formula, space group, system, theory, remark, result, observed
Sn3Bi2Se3Te3, C2/m, +3% biaxial strain in the (010) plane, MACE-MPA-0 (machine-learned potential), -, V/N 33.3 Å³ per atom, -
HfZr2TiN4, Fmmm, -, MACE-MPA-0 (machine-learned potential), -, bulk elastic modulus 263 GPa, -
Co2Pt4AuCu, P4mm, +3% biaxial strain in the (110) plane, PBEsol+DMFT, -, maximum dynamically screened moment of a d shell in the paramagnetic state 1.534 Bohr magnetons; maximum instantaneous local moment of a d shell 1.875 Bohr magnetons; mass enhancement factor 3.122, -
CrRh6Ru, P4/mmm, -, MS-PBEl, doubtful, formation energy per atom -0.05 eV atom⁻¹, -
Nb5Mn3, P4/mmm, -, PET-OMat-S (machine-learned potential), -, Voigt–Reuss–Hill shear modulus 68.15 GPa; E_Hill 182.5 GPa; elastic tensor component C11 314.9 GPa; elastic tensor component C12 114.7 GPa; elastic tensor component C13 138.3 GPa; elastic tensor component C33 289.1 GPa, -
VCo3, P63/mmc, +1.5% biaxial strain in the (0001) plane, PET-OMat-S (machine-learned potential), -, energy difference ΔE with respect to the unstrained lattice 7.067 meV per atom; ⟨σ_∥⟩ (tension positive) 6.640 GPa, -
Na2K2ZnBi2, R-3m, -, HSE06 hybrid DFT, -, calculated smallest valence-to-conduction band gap at the same k-point 0.786 eV; hole effective mass (harmonic mean over directions) 0.797 m0, -
MnFePt6Ni, Fmm2, -, PET-OMat-S (machine-learned potential), -, V/N 14.1 Å³ per atom, -
Ta2TiSiC4, P3m1, P3m1 order with 10% unlike pairs, v2-sregTM, "doubtful: the average over energy may be far from the value at the Fermi level itself, and can even change the other way", DOS within ~0.4 eV of E_F 0.310 states/eV per atom, -
C5H4F2OS2, C2/c, -, DD-r²SCANH+SOC, -, calculated smallest valence-to-conduction band gap at the same k-point 6.374 eV, -
FePtPd3Cu3, Pmm2, -, SevenNet-0 (machine-learned potential), -, lowest zone-centre optic mode frequency (negative when imaginary) 75.47 cm⁻¹, -
ZrTiPd2Si2, R3m, -, HSE06 hybrid DFT, -, V/N 17.5 Å³ per atom, -
α-Na2UO4, -, +1.5% shear strain between [010] and [100], r2SCAN meta-GGA, -, lowest zone-centre optic mode frequency (negative when imaginary) 57.84 cm⁻¹; ⟨ε_∞⟩ 3.578; n_∞ (orientational average) 1.891, -
perovskite KMgF3, Pm-3m, -, DFT (PBEsol), -, calculated bandgap 7.13 eV, -
BaTiAs2O8, P-3, -, HSE06+BSE, -, optical transition energy (median) 7.880 eV, -
SnSSe, Pmn21, -, rev-vdW-DF2, -, formation energy per atom -0.42 eV atom⁻¹, -
ordered TiTe0.5Se0.5, P-6m2, -, SevenNet-l3i5 (machine-learned potential), without LO-TO splitting, top zone-centre optical mode 217 cm⁻¹, -
Sc2MnIr2NiAl2, P-4m2, -, DFT (PBEsol), -, DOS within ~0.2 eV of E_F 0.750 states/eV per atom; spin polarization P close to the Fermi level -52.62 %; Voigt–Reuss–Hill shear modulus 61.97 GPa; E_Hill 164.6 GPa; elastic tensor component C11 281.2 GPa; elastic tensor component C12 84.92 GPa, -
FePt2Ga, I4/mmm, -, DFT-LDA, -, V/N 13.6 Å³ per atom, -
Mn5Pt, C2/m, -, DFT (PBEsol), doubtful, formation energy per atom -0.10 eV atom⁻¹, -
HfSeCl2, R3m, -, DFT-LDA, -, V/N 19.0 Å³ per atom, -
AuVO2, R-3m, at 15 GPa, r2SCAN meta-GGA, -, V/N 10.9 Å³ per atom, -
NiPtO4, P-3m1, -, r²SCAN+rVV10, -, V/N 10.6 Å³ per atom, -
KIrSe2, P-3m1, -, SevenNet-0 (machine-learned potential), -, lowest zone-centre optic mode frequency (negative when imaginary) 76.94 cm⁻¹, -
Hg2Zn2S3Te, R3m, -0.5% biaxial strain in the (11-20) plane, SOGGA, -, V/N 23.8 Å³ per atom, -
C6H10Cl4N4Pt, P-1, -, HSE06+D3(BJ), -, calculated smallest valence-to-conduction band gap at the same k-point 3.965 eV, -
NbPt3S8, P-3m1, "+3.6% biaxial strain in the (0001) plane, other dimensions held", HSE06+D3(BJ), -, calculated bandgap 0.00 eV, -
TaRh2, Cmmm, -, DFT (PBEsol), -, formation energy per atom -0.60 eV atom⁻¹, -
BaGa2B2O7, Cmcm, -3% biaxial strain in the (001) plane, r2SCAN meta-GGA, -, V/N 12.0 Å³ per atom, unstrained BaGa2B2O7 (Cmcm): volume = 12.36 Å³/atom (diffraction)
Sr2SnS3, C2/m, -, HSE06 hybrid DFT, -, energy relative to the Immm ordering 11.00 meV per atom, -
CaNbVO6, P1, -, Hartree-Fock, -, optical absorption threshold at 10 per micron 12.50 eV; reflectivity at 589 nm 6.265 %; refractive index at 589 nm 1.668; Im(ñ) at 589 nm 0.000; refractive index at 193 nm 1.740; Im(ñ) at 193 nm 0.000, -
NbCu7, Fm-3m, +1.6% biaxial strain in the (001) plane, DFT (PBEsol), "doubtful: the cells may be in different spin or electronic states, so their differences needn't come from the stated change", mass per unit volume 8.884 g/cm3; strain along the (001) plane normal -1.972 %, -